DFT results

orthorhombic BaCu2Se2, (001) plane strained biaxially by +1.2%; r2SCAN; calculated smallest direct gap 0.985 eV; vs expt.: unstrained BaCu2Se2 (Pnma): band gap 1.63 eV (diffuse reflectance)
ZrSiS4 (space group I41/amd), at 2 GPa; LDA; calculated smallest direct gap 1.673 eV